Computed values

Calculations on Cs2InCrBr6 (space group #225) with MVS (remark: not the ground state) yield an electron band mass of 0.81 mₑ.
Calculations on Ge2SnTe4 (space group C2/m) (-0.8% biaxial strain in the (001) plane) with MS-B86bl yield a density of states within about 0.2 eV of the Fermi energy of 0.398 states/eV per atom.
With GGA-PBEsol, we obtain for Ba3Mg4Zn2Sb6 (space group P31m) (-2.4% uniaxial strain along [11-20], other dimensions held) a mh* (harmonic average over directions) of 0.188 mₑ, an energy difference ΔE with respect to the unstrained lattice of 4.449 meV atom⁻¹ and a uniaxial stress (tension positive) of -1.954 GPa.
Calculations on IrRhZnAl (space group #93) with PET-OMAD-S (machine-learned potential) yield a Voigt–Reuss–Hill shear modulus of 100.2 GPa, a VRH-averaged elastic modulus E of 258.8 GPa, a highest Γ-point phonon frequency of the simulation cell of 363.9 cm^-1, a relative energy E_rel (reference: F-43m ordering) of 3.324 meV atom⁻¹, a νH of 0.292 and a longitudinal sound speed in the polycrystalline material of 5.293 km s⁻¹.
With r²SCAN, we obtain for BaIrRh2In4 (space group #166) an a-axis length of 4.509 Å, a cell length c of 30.85 Å, a mass density of 9.123 g/cm^3, an average nearest-neighbor distance of 2.844 Å, a shortest Ir–X distance (X in the first shell) of 2.772 Å and a maximum first-shell bond length around iridium of 2.785 Å.
With GGA-PBEsol, we obtain for Y3CoC4 (space group #12) a formation energy of -0.33 eV per atom.
With r2SCAN+SOC, we obtain for LuInSn2 (space group #129) (applied [110]–[001] shear of +4.5%) a density of states within about 0.2 eV of the Fermi energy of 0.423 states/eV per atom, an energy difference ΔE with respect to the unstrained lattice of 1.947 meV atom⁻¹ and a shear stress τ of 0.312 GPa.
With mBEEF, we obtain for FePdNi (space group I4mm) a density of states within about 0.2 eV of the Fermi energy of 0.641 states/eV per atom, a mean magnitude of the group velocity on the Fermi surface of 4.704 10⁵ m/s, an electron spin polarization in an energy window around EF of -50.39 %, a largest atomic spin magnetic moment of 3.109 μB and a ΔE (vs. C2/m phase) of 19.24 meV atom⁻¹.
Calculations on MgSc2Rh (space group #123) with r²SCAN yield a mass density of 4.492 g/cm^3, an average nearest-neighbor distance of 2.888 Å, an a-axis length of 3.275 Å, a cell length c of 7.486 Å and an average Rh-site bond length (8 nearest neighbors) of 2.789 Å.
With HSE, we obtain for TiVMo2O6 (space group #146) (uniaxial [0001] strain of +2%) (remark: doubtful) a calculated energy band gap of 0.00 eV.
With PET-MAD-S 1.6 (machine-learned potential), we obtain for HgSiSbAs (space group #24) a formation energy of 0.05 eV per atom.
Calculations on Bi3AlO6 (space group #146) (P = 9 GPa) with B3LYP yield a calculated energy band gap of 3.35 eV.
Calculations on AlTa2W8 (space group #12) with GGA-PBEsol yield a formation energy of -0.01 eV per atom.
With GGA-PBEsol, we obtain for BaCdO2 (space group #152) a formation energy of -1.86 eV per atom.
Calculations on Pb3ZnSSe3 (space group #38) (P = 0.5 GPa) with HSE yield a calculated energy band gap of 0.91 eV.
With optB88-vdW, we obtain for Sc3HfN4 (space group #65) (uniaxial [001] strain of -1%) a density of states within about 0.2 eV of the Fermi energy of 0.146 states/eV per atom.
With PBEsol+DMFT, we obtain for HfMoS2Te2 (space group P3m1) a maximum dynamically screened moment of a d shell in the paramagnetic state of 0.043 μB, a maximum instantaneous local moment of a d shell of 1.795 μB and a ratio of the quasiparticle effective mass to the band mass of 1.012.
With GFN1-xTB (tight binding), we obtain for WMoSSe3 (space group #11) (P = 1 GPa) (remark: doubtful: it relaxed to a cell whose proportions differ from the given one's by over 8%) an electron band mass of 0.75 mₑ.
With r²SCAN, we obtain for Na3CrH6 (space group #12) (-0.5% equibiaxial strain in (001)) a largest atomic spin magnetic moment of 2.979 μB, a median photon energy of the optical transitions of 6.774 eV, an energy difference ΔE with respect to the unstrained lattice of 0.138 meV atom⁻¹ and a mean in-plane stress (negative in compression) of -0.337 GPa.
With GFN1-xTB (tight binding), we obtain for Ge7C (space group #25) a density of states within about 0.2 eV of the Fermi energy of 0.059 states/eV per atom.
With GGA-PBEsol, we obtain for columbite-type SnO2 (-4.5% equibiaxial strain in (100)) an onset energy of strong light absorption (abs. coeff. 10/μm) of 3.599 eV, a R(589 nm) of 15.67 %, a refractive index at a wavelength of 589 nm of 2.303, an optical constant k at λ = 589 nm of 0.115, a refractive index at a wavelength of 193 nm of 2.208 and an optical constant k at λ = 193 nm of 0.780. As measured, unstrained SnO2 (rutile, P42/mnm) has a refractive index of 2 (approximate).
Calculations on Pb2Ge3O8 (space group #12) with SevenNet-l3i5 (machine-learned potential) yield a bulk modulus of 53 GPa.
Calculations on Ga2TeSe (space group #187) with PBEsol+D3(BJ) (remark: doubtful: it includes the strain energy of another functional's geometry) yield a formation energy of -0.35 eV per atom.
Calculations on C2H6Hg2O6S2 (space group #15) with r2SCAN+D4 yield an electron band mass of 0.65 mₑ.
With SevenNet-0 (machine-learned potential), we obtain for Ca4Cu3Zn (space group Pmm2) a cell volume per atom of 24.5 A^3/atom.
Calculations on HgZnSn2Sb4 (space group #42) with HSE (remark: doubtful: it includes the strain energy of another functional's geometry) yield a relative energy E_rel (reference: I-4 ordering) of 7.809 meV atom⁻¹.
Calculations on Zr2AlO (space group #194) (cell parameters taken from Ti2AlO) with HISS yield a density of states within about 0.2 eV of the Fermi energy of 0.310 states/eV per atom.
With MACE-MPA-0 (machine-learned potential), we obtain for ScLaRu2O6 (space group #12) (remark: without LO-TO splitting) a highest phonon wavenumber at q = 0 (without LO–TO splitting) of 860 cm^-1.
With r²SCAN, we obtain for CsKPdSe2 (space group #44) an electron band mass of 0.75 mₑ.
Calculations on CaSrZr2O6 (space group I-42m) (at 4 GPa) with HSE yield a calculated energy band gap of 5.44 eV.
Calculations on brannerite-type ZnV2O6 (+1.5% equibiaxial strain in (010)) with r2SCAN0 yield a calculated direct gap Eg,dir of 4.719 eV. In experiments on unstrained ZnV2O6 (C2/m), the smallest direct gap is 2.6 eV (powder, diffuse reflectance).
With r²SCAN, we obtain for InN (space group #187) a calculated energy band gap of 0.00 eV. Experiment gives InN (P63mc) a band gap of 0.7 eV (photoluminescence).